First-principles data

Within PBE+D3, tetragonal CsPb2Br5 (I4/mcm) is found to have an average volume per atom of 34.0 Å3/atom.
Within r2SCAN+D4, calcite-type VBO<sub>3</sub> is found to have an average volume per atom of 8.9 Å3/atom. In experiments on VBO3 (R-3c), the volume is 8.64 Å³/atom (diffraction).
TlAsS<sub>2</sub> (P2<sub>1</sub>/c) was studied in OFR2, where its average volume per atom equals 25.6 Å3/atom. As measured, it has a volume of 25.65 Å³/atom (diffraction).
olivine Cd<sub>2</sub>GeO<sub>4</sub> was studied in DFT (PBE), where its average volume per atom equals 14.3 Å3/atom. In the lab, it shows a volume of 13.54 Å³/atom (diffraction).
Within revPBE+D3, BN (F-43m) is found to have an average volume per atom of 5.8 Å3/atom. Experiment gives it a volume of 5.91 Å³/atom (diffraction).
wurtzite CdS (P6<sub>3</sub>mc) was studied in HSE06 hybrid DFT, where its average volume per atom equals 25.5 Å3/atom. Measurements on it find a volume of 25.12 Å³/atom (diffraction).
Within DFT (PBEsol), SmCrO3 (Pnma) is found to have an average volume per atom of 11.0 Å3/atom. In the lab, SmCrO3 (Pm-3m) shows a volume of 11.50 Å³/atom (diffraction).
Within LAK, cementite (Fe3C) (Pnma) is found to have an average volume per atom of 10.3 Å3/atom. Experiment gives it a volume of 9.67 Å³/atom (140 K, diffraction).
Within BEEF-vdW, CsInTe<sub>2</sub> (C2/c) is found to have an average volume per atom of 46.9 Å3/atom. In experiments on it, the volume is 42.56 Å³/atom (293 K, diffraction).
Within r2SCAN+D4, Nd<sub>3</sub>Ni<sub>13</sub>B<sub>2</sub> (P6/mmm) is found to have an average volume per atom of 12.9 Å3/atom. In the lab, it shows a volume of 13.14 Å³/atom (diffraction).
Within vdW-DF2, CsInCl<sub>3</sub> (I4/m) is found to have an average volume per atom of 34.6 Å3/atom.
antifluorite Mg<sub>2</sub>Ge was studied in r2SCAN+rVV10, where its average volume per atom equals 21.4 Å3/atom.